DFT results

Task: estimate the PBEsol result for InAl2Ga3Sb6 (No. 8) (-0.8% uniaxial strain along [100]).
Answer: cell volume per atom 23 Å³/atom

Task: estimate the PBEsol result for AlGa2ScS6 (No. 146).
Answer: formation energy from the elements -1.0 eV/atom

Q: What does PBEsol give for a two-dimensional (2D) nanosheet of CoCl2?
A: The calculated bandgap is 0.0 eV.

Q: What does PBEsol give for open-framework Si (Si24) (Cmcm) (-3% biaxial strain in the (100) plane)?
A: The cell volume per atom is 21 Å³/atom.
Measurements on unstrained Si (Fd-3m) find a volume of 20.02 Å³/atom (300 K, diffraction).

Task: estimate the HSE06 result for Ti2N2O (No. 36).
Answer: calculated bandgap 3.3 eV

Q: What does PBE give for Pd3YN2I2 (No. 9) (-1.5% biaxial strain in the (001) plane)?
A: The d_max from Y to its first coordination shell is 2.316 Å and the strain component in the direction normal to (001) is 0.978 %.

Q: What does WC give for Zn2Cd2MgS5 (No. 160) (at 4 GPa)?
A: The electron band mass is 0.18 mₑ.

Q: What does rev-vdW-DF2 give for Ga3InB2N6 (P3m1)?
A: The formation energy from the elements is 0.2 eV/atom.

Task: estimate the r²SCAN+rVV10 result for Bi2Te3 (R-3m) (+2% biaxial strain in the (0001) plane).
Answer: calculated bandgap 0.5 eV
As measured, unstrained Bi2Te3 (tetradymite-type, R-3m) has a band gap of 0.13 eV (300 K).

Task: estimate the rev-vdW-DF2 result for WSeTe (No. 164) (+1% biaxial strain in the (0001) plane).
Answer: ΔE vs. the undeformed cell 2.520 meV per atom and average in-plane stress (tensile positive) 1.780 GPa

Q: What does MACE-MPA-0 (machine-learned potential) give for Cd2SeTe (No. 160)?
A: The cell volume per atom is 33 Å³/atom.

Task: estimate the PBEsol result for FeRuBi2O6 (No. 146) (+3.6% uniaxial strain along [0001]).
Answer: mean strain normal to the load axis -0.814 %

Q: What does WC give for InTe (No. 58)?
A: The frequency of the lowest Γ-point optical mode (negative values denote imaginary frequencies) is 22.95 cm^-1.

Task: estimate the SevenNet-l3i5 (machine-learned potential) result for TiTaNb3Ru5 (Pm).
Answer: formation energy from the elements -0.3 eV/atom

Q: What does PBE give for C15 Co2Nb (No. 227) (+2% biaxial strain in the (001) plane, other dimensions held) (remark: doubtful)?
A: The ΔE vs. the undeformed cell is 15.29 meV per atom.

Task: estimate the PBEsol result for VZrC2 (No. 123) (+3% biaxial strain in the (001) plane, other dimensions held).
Answer: density of states at the Fermi level 0.507 states/eV per atom, average electron speed at the Fermi level 3.865 10⁵ m/s, ΔE vs. the undeformed cell 35.11 meV per atom and average in-plane stress (tensile positive) 16.40 GPa

Q: What does PBE give for MoWO6 (No. 99) (at 3 GPa)?
A: The lattice constant a is 5.313 Å, the c-axis lattice parameter is 3.989 Å, the mass density is 5.542 g/cc, the average nearest-neighbor distance is 1.819 Å, the d_max from W to its first coordination shell is 1.905 Å and the change in cell volume is -2.547 %.

Q: What does PET-OMAD-S (machine-learned potential) give for Bi4Se3 (No. 166)?
A: The bulk modulus is 40 GPa.

Task: estimate the PBEsol result for InAgPt6 (No. 123) (-2% biaxial strain in the (110) plane).
Answer: density of states N(E) averaged over approximately EF ± 0.2 eV 0.841 states/eV per atom, ΔE vs. the undeformed cell 10.59 meV per atom and average in-plane stress (tensile positive) -5.191 GPa

Task: estimate the HSE06@PBE result for Al3P2As (No. 156).
Answer: calculated bandgap 2.2 eV

Task: estimate the PBE result for wurtzite AlSb (P63mc).
Answer: second-order elastic constant C33 105.5 GPa, second-order elastic constant C44 23.15 GPa, Poisson's ratio (Hill) 0.260, Vickers hardness predicted by an empirical model 4.300 GPa, longitudinal wave velocity of the polycrystalline aggregate 4.621 km/s and transverse sound velocity vt of the polycrystalline aggregate 2.632 km/s
In experiments on AlSb (F-43m), the Vickers hardness is 3.4 GPa, the longitudinal speed of sound is 4.85 km/s (298 K) and the transverse speed of sound is 2.84 km/s. In experiments on AlSb (zincblende, F-43m), the Poisson's ratio is 0.33.

Task: estimate the PBE result for Zr4HfC2N3 (No. 166) (+1.2% uniaxial strain along [0001]).
Answer: mean strain normal to the load axis -0.267 %

Task: estimate the MACE-MPA-0 (machine-learned potential) result for Sc2CdS4 (No. 1).
Answer: cell volume per atom 27 Å³/atom

Task: estimate the PBE result for a two-dimensional (2D) nanosheet of Bi2PbTe4.
Answer: calculated bandgap 1.0 eV

Task: estimate the PBEsol result for rock salt SnSe (No. 225).
Answer: formation energy from the elements -0.4 eV/atom
Experimentally, SnSe (Pnma) has a formation enthalpy of -92 kJ/mol (298 K).

Task: estimate the LDA result for VMo2WS8 (No. 44) (-3.6% biaxial strain in the (010) plane, other dimensions held).
Answer: calculated bandgap 0.0 eV

Task: estimate the PBEsol result for Si3As4 (P31c) (-2.4% biaxial strain in the (0001) plane).
Answer: frequency of the lowest Γ-point optical mode (negative values denote imaginary frequencies) 46.40 cm^-1

Q: What does PBE+D3(BJ) give for ZrHf2Se6 (No. 164) (+1.6% biaxial strain in the (0001) plane, other dimensions held) (remark: without LO-TO splitting)?
A: The highest-frequency Γ mode without LO–TO splitting is 252 cm^-1.

Q: What does PET-MAD-S 1.6 (machine-learned potential) give for GeSi2N4 (No. 6)?
A: The formation energy from the elements is -0.9 eV/atom.

Q: What does WC give for L21 GaMnNi2 (+1% biaxial strain in the (001) plane)?
A: The density of states N(E) averaged over approximately EF ± 0.2 eV is 0.699 states/eV per atom, the average electron speed at the Fermi level is 4.130 10⁵ m/s, the electron spin polarization in an energy window around EF is -32.84 % and the maximum spin magnetic moment on a single atom is 3.335 μB.
When unstrained GaMnNi2 (Fm-3m) is measured, the ordered moment is 3.05 μB (for Mn, 220 K, powder neutron diffraction).

Task: estimate the MACE-MPA-0+D3(BJ) (machine-learned potential) result for cubic perovskite SnCaO3 (No. 221).
Answer: formation energy from the elements -2.3 eV/atom

Task: estimate the PBE result for Sc5InYN7 (No. 8) (-1% biaxial strain in the (001) plane).
Answer: cell volume per atom 12 Å³/atom